DFT results

K2NaScF6 [P4/mmm], +0.8% biaxial strain in the (110) plane
functional: DFT-PBE
strain component in the direction normal to (110): -0.416 %

inverse perovskite Ba₃OPb [Pm3̄m]
functional: MACE-MPA-0 (machine-learned potential)
atomic volume: 33.9 A^3/atom
experiment: volume = 32.54 Å³/atom (diffraction)

MoTa [Cmmm]
functional: DFT-PBE
ρ: 13.60 g/cm³
average nearest-neighbor distance ⟨d_NN⟩: 2.762 Å
a-axis lattice constant: 3.233 Å
lattice parameter b: 4.668 Å
c lattice constant: 4.480 Å
Ta-site bond length averaged over the 8 nearest neighbours: 2.801 Å

AlAs [Pa-3]
functional: DFT-PBEsol
lowest Γ-point phonon frequency excluding acoustic modes (imaginary reported as negative): 80.52 cm⁻¹